Q: What does r2SCAN give for magnesium hydride in Pmmm, orthorhombic?
A: The atomic volume is 13 Å3/atom.
Experimentally, MgH2 (P42/mnm) has a volume of 10.27 Å³/atom (diffraction).

Task: estimate the r2SCAN result for CsCa2Br5 in I4/mcm.
Answer: atomic volume 33 Å3/atom

Task: estimate the LDA result for SrCd2Si2 in I4/mmm, tetragonal (compare: mixture).
Answer: LDA equilibrium volume 21.05 Å3/atom and LDA formation energy -0.277 eV per atom

Task: estimate the r2SCAN result for Sr2RhH5 in I4mm, tetragonal.
Answer: mass density 4.27 g/cm3, formation energy with respect to competing phases -15 meV/atom and E_coh 3.26 eV per atom
In experiments on Sr2RhH5 (fluorite-type metal lattice, Fm-3m), the density is 4.2 g/cm³.

Q: What does r2SCAN give for RhPtAg2Cd4 in P4/mmm, tetragonal?
A: The atomic volume is 18 Å3/atom.

Task: estimate the r2SCAN result for Sr2Mn3Sb2O2 in I4/mmm, tetragonal.
Answer: maximum local moment m_max 4.02 μB, magnetization 0.00 T, magnitude of the spin polarisation of the Fermi-level density of states 0.0 % and energy advantage of parallel spin alignment over the best alternative arrangement -240.3 meV per magnetic atom
As measured, Sr2Mn3Sb2O2 (I4/mmm) has an ordered moment of 3.4 μB (for Mn, 4 K, neutron powder diffraction).

Q: What does PBEsol, at 300 K with vibrations give for LuYH3 in Fd-3m?
A: The finite-temperature volume V at 300 K (DFT-PBEsol, vibrations included) is 13.17 Å3/atom.

Task: estimate the r2SCAN result for CaZnAl in P63/mmc, hexagonal.
Answer: net magnetization 0.0 μB/atom

Q: What does DD-RSH-CAM with spin-orbit coupling give for defect chalcopyrite CdAl2S4 in I-4?
A: The theoretical energy band gap is 4.7 eV.
Experiment gives CdAl2S4 (I-4) a band gap of 4.2 eV (tetragonal, approximate).

Q: What does r2SCAN+rVV10 give for alpha-lead monoxide?
A: The exfoliation energy (E_exf) is 22.2 meV/Å², the single-layer E_vac − E_VBM (E_vac − EF for a metal) is 4.97 eV, the net magnetic moment per unit area of a freestanding monolayer is 0 μB per nm², the theoretical ΔE (lowest direct gap − fundamental gap, free-standing 1L) is 0.00 eV and the theoretical bandgap difference ΔEg (isolated layer minus bulk crystal) is 1.75 eV.

Task: estimate the r2SCAN result for Au2InGa in P63/mmc.
Answer: atomic volume 21 Å3/atom

Q: What does PBE give for YRhPtSi2 in P4/nmm, tetragonal?
A: The net magnetization is 0.0 μB/atom.

Q: What does HSE06 give for Y7Ir5Te8 in Amm2, orthorhombic?
A: The theoretical minimum direct band gap is 0.99 eV.

Q: What does HSE06+D3 give for (ICl3O)(Cl2) in Cm, monoclinic?
A: The atomic volume is 29 Å3/atom.

Q: What does PBEsol+DMFT at 600 K, paramagnetic give for AlCrO3 in R3c, rhombohedral (double counting: following, kelvin: 600)?
A: The DMFT band gap in the paramagnetic phase is 2.9 eV, the maximum persistent local magnetic moment along one axis in the paramagnetic state (DMFT) is 2.9 μB and the max. local √⟨m_z²⟩ (DMFT) is 3.08 μB.

Q: What does r2SCAN+rVV10 give for Cu2Cr2Ti3Se8 in P-3m1?
A: The mass density is 5.67 g/cm3, the formation energy with respect to competing phases is 93 meV/atom, the E_coh is 4.39 eV per atom and the density of states at the Fermi level is 0.35 per eV per atom.

Task: estimate the HSE06 result for Nb4Co5Sb5 in I-4, tetragonal.
Answer: theoretical minimum direct band gap 1.80 eV

Task: estimate the r2SCAN+U result for KNa2Ni3O6 in Cm, monoclinic.
Answer: atomic volume 10 Å3/atom

Task: estimate the r2SCAN+rVV10 result for Bi2F9 in R-3, rhombohedral.
Answer: formation energy -2.0 eV per atom

Q: What does r2SCAN give for TeO2 in P41212?
A: The net magnetization is 0.0 μB/atom.

Q: What does PBE give for zirconium nitride bromide in Pmmn, orthorhombic?
A: The mass density is 4.16 g/cm3, the formation energy with respect to competing phases is 7 meV/atom and the E_coh is 5.93 eV per atom.

Task: estimate the r2SCAN result for Zr7H8 in R-3m, rhombohedral.
Answer: formation energy -0.5 eV per atom

Task: estimate the r2SCAN result for EuZr(PO4)2 in C2/m (remark: the magnetic order is undecided).
Answer: maximum local moment m_max 6.78 μB, magnetization 0.49 T and energy advantage of parallel spin alignment over the best alternative arrangement 0.0 meV per magnetic atom

Task: estimate the r2SCAN+rVV10 result for Cs2LiAuCl6 in I4/mmm.
Answer: mass density 4.07 g/cm3, formation energy with respect to competing phases 14 meV/atom and E_coh 3.09 eV per atom

Task: estimate the r2SCAN+rVV10 result for Li2PbS3 in Cmc21, orthorhombic.
Answer: net magnetization 0.0 μB/atom

Task: estimate the r2SCAN result for La2EuS2F4 in I4/mmm, tetragonal.
Answer: mass density 5.82 g/cm3, formation energy with respect to competing phases 25 meV/atom, E_coh 5.84 eV per atom and density of states at the Fermi level 0.42 per eV per atom

Task: estimate the r2SCAN result for cubic silver(I) molybdate.
Answer: theoretical energy band gap 2.4 eV
As measured, it has an optical gap of 3.38 eV (the highest of five samples, the lowest being 3.30 eV, at an unstated temperature, by diffuse reflectance, on a powder).

Q: What does HSE06 give for Rb2HfF6 in Fm-3m?
A: The theoretical minimum direct band gap is 9.35 eV.

Q: What does r2SCAN give for Mg3Sc2Si3O12 in P21/c?
A: The theoretical minimum direct band gap is 5.38 eV.

Q: What does HSE06 give for alpha-silver metavanadate in C2/c, monoclinic?
A: The theoretical energy band gap is 3.1 eV.

Task: estimate the r2SCAN+U result for Cs4CaNi3F12 in R-3m, rhombohedral.
Answer: formation energy -2.9 eV per atom

Task: estimate the PBE result for Co2IrPd2 in I4/mmm, tetragonal.
Answer: net magnetisation μ0M calculated with the PBE functional 0.83 T